At the DFT-r2SCAN level, La$_{6}$CoRu$_{2}$Au (space group R3, No. 146) shows a modulus of elasticity in shear of 13.2 GPa, an elastic modulus of 35.9 GPa, a ν of 0.36, a density of 7.30 g/cm^3, a bulk modulus (K) of 43.4 GPa and an A^U of 0.86.
According to DFT-r2SCAN, LaMg$_{2}$Al$_{9}$ (space group R-3m, No. 166) has an imaginary part of the dielectric constant due to interband transitions at 0.5 eV of 134, an imaginary part of the dielectric constant due to interband transitions at 0.75 eV of 109, an imaginary part of the dielectric constant due to interband transitions at 1 eV of 75, an imaginary part of the dielectric constant due to interband transitions at 1.25 eV of 52, an imaginary part of the dielectric constant due to interband transitions at 1.5 eV of 42 and an imaginary part of the dielectric constant due to interband transitions at 2 eV of 28.
According to DFT-HSE06, SnICl (space group Pnma, No. 62) has a theoretical smallest valence-to-conduction band separation at the same k-point of 3.15 eV, a theoretical energy gap including spin-orbit interaction of 2.97 eV and a theoretical SOC-corrected minimum direct gap of 2.98 eV.
According to DFT-r2SCAN, Ba$_{2}$In$_{2}$Sn$_{2}$As (space group C2/m, No. 12) has a Ba 5d projected DOS at the Fermi level (states/eV per Ba atom) of 0.15, an In 5s projected DOS at the Fermi level (states/eV per In atom) of 0.071, an In 5p projected DOS at the Fermi level (states/eV per In atom) of 0.19, a Sn 5s projected DOS at the Fermi level (states/eV per Sn atom) of 0.019, a Sn 5p projected DOS at the Fermi level (states/eV per Sn atom) of 0.27 and an As 4s projected DOS at the Fermi level (states/eV per As atom) of 0.004.
At the DFT-r2SCAN level, Zr$_{6}$C$_{3}$N$_{2}$ (space group C2/m, No. 12) shows a C44 of 143 GPa, a C55 of 148 GPa, a C66 of 142 GPa, a C15 of -3.8 GPa, a C25 of 6.5 GPa and a C35 of -1.0 GPa.
At the DFT-r2SCAN level, ordered Ba$_{0.125}$Sr$_{0.75}$Ca$_{0.125}$ (space group C2/m, No. 12) shows a modulus of elasticity in shear of 4.9 GPa, an elastic modulus of 12.9 GPa, a ν of 0.31, a density of 2.61 g/cm^3, a bulk modulus (K) of 11.5 GPa and an A^U of 4.8.
At the DFT-HSE06 level, Tl3SnV2F9 (space group P-3m1) shows a theoretical energy gap of 2.04 eV.
In the lab, YOF (R-3m) shows a band gap of 7.2 eV (powder). At the GW (G0W0 from r2SCAN) level, YOF (space group Pnma, No. 62) shows a theoretical energy gap of 7.47 eV.
At the r2SCAN+rVV10 level, La$_{5}$PtTe$_{4}$ (space group I4/mmm, No. 139) shows a density of states at the Fermi level of 0.75 per eV per atom.
According to DFT-r2SCAN, MnAu$_{5}$ (space group Cmmm, No. 65) has a N(E$_{F}$) including spin-orbit coupling of 0.34 per eV per atom.
According to DFT-r2SCAN, Sc$_{4}$Ru$_{2}$PdCu (space group R-3m, No. 166) has an unscreened Drude plasma frequency ħω_p of 4.39 eV, a lowest plasmon energy of 12.45 eV, a quasi-static Q$_{LSPR}$ (−ε$_{1}$/ε$_{2}$) at 633 nm of 0.35, an absorptance averaged over the solar spectrum in the opaque limit of 40 %, a daylight transmittance of a 10 nm film of 37 % and a width of the hyperbolic region of 0.00 eV.
According to DFT-r2SCAN, Sc$_{5}$Ru$_{6}$Al (space group Immm, No. 71) has an average QTAIM charge of Sc of 1.48 e, an average QTAIM charge of Ru of -1.50 e and an average QTAIM charge of Al of 1.59 e.
According to DFT-r2SCAN, YTiGe3 (space group P63/mmc) has a reflectance dip wavelength of 600 nm and a reflectance at the dip of 48 %.
At the DFT-r2SCAN level, Y$_{3}$Zn$_{2}$Al$_{9}$ (space group Immm, No. 71) shows a bulk modulus B$_{0}$ of 82 GPa.
Experimentally, NiPtF6 (R-3) has a volume of 12.00 Å³/atom (diffraction). At the r2SCAN+U level, NiPtF6 (space group P-31c) shows an atomic volume of 11.7 Å³/atom.
According to DFT-r2SCAN, Ca$_{2}$Au$_{3}$Ga$_{6}$ (space group P-62m, No. 189) has an average atomic basin volume of calcium from Bader analysis of 14.2 Å3, an average atomic basin volume of gold from Bader analysis of 28.2 Å3 and an average atomic basin volume of gallium from Bader analysis of 18.1 Å3.
At the DFT-r2SCAN level, Na$_{2}$DyWO$_{4}$(PO$_{4}$) (space group Ibca, No. 73) shows an average atomic basin volume of sodium from Bader analysis of 9.8 Å3, an average atomic basin volume of dysprosium from Bader analysis of 12.6 Å3, an average atomic basin volume of tungsten from Bader analysis of 11.8 Å3, an average atomic basin volume of phosphorus from Bader analysis of 2.7 Å3 and an average atomic basin volume of oxygen from Bader analysis of 17.4 Å3.
At the DFT-r2SCAN level, CuAgAu$_{4}$ (space group Cmmm, No. 65) shows a N(E$_{F}$) including spin-orbit coupling of 0.29 per eV per atom.
At the DFT-r2SCAN level, NiIr$_{3}$ (space group Cmmm, No. 65) shows a 400–700 nm absorption cross section per volume of a sphere in water in the small-particle limit of 8.9 μm²/μm³ and a 700–1350 nm absorption cross section per volume of a sphere in water in the small-particle limit of 2.1 μm²/μm³.
According to DFT-r2SCAN, CsGd$_{2}$Cu$_{3}$S$_{5}$ (space group Cmcm, No. 63) has an occupation n_5p per Cs atom of 6.0, a band center ε_5p − E$_{VBM}$ of occupied Cs states of -8.49 eV, an occupation n_5d per Gd atom of 1.9, an occupation n_4f per Gd atom of 7.1, a band center ε_4f − E$_{VBM}$ of occupied Gd states of -4.81 eV and an occupation n_3d per Cu atom of 9.7.
At the DFT-r2SCAN level, KCaBe$_{2}$(BO$_{3}$)$_{2}$F (space group P-31c, No. 163) shows an EFG V$_{zz}$ (B) of 2.64 ×10²¹ V/m², an EFG asymmetry parameter η at the B site of 0.00, a B NQCC (absolute value) of 2.59 MHz, a highest B NQR frequency of 1.30 MHz, an EFG V$_{zz}$ (O) of 6.45 ×10²¹ V/m² and an EFG asymmetry parameter η at the O site of 0.90.
At the r2SCAN+rVV10 level, K2CdSnCl6 (space group R3) shows an average atomic basin volume of potassium from Bader analysis of 22.9 Å3, an average atomic basin volume of cadmium from Bader analysis of 15.9 Å3, an average atomic basin volume of tin from Bader analysis of 21.6 Å3 and an average atomic basin volume of chlorine from Bader analysis of 34.1 Å3.
According to DFT-r2SCAN, KAg$_{2}$PSeS$_{3}$ (space group Cm, No. 8) has a m$_{h}$* (11° from a*) of 0.52 m₀, a hole eff. mass (b direction) of 0.56 m₀ and a hole effective mass at 11° from the c axis of 0.71 m₀.
At the r2SCAN+U shifted to the HSE06 gap level, FePaTcO$_{6}$ (space group P-31c, No. 163) shows a theoretical energy difference ΔE (absorption onset minus band gap) of 0.07 eV, a direct absorption onset at α = 10 μm⁻¹ of 2.56 eV, a direct contribution to the absorption coefficient at 589 nm of 0.00 per μm and an ideal PCE at 0.5 μm absorber thickness (direct transitions only) of 13.5 %.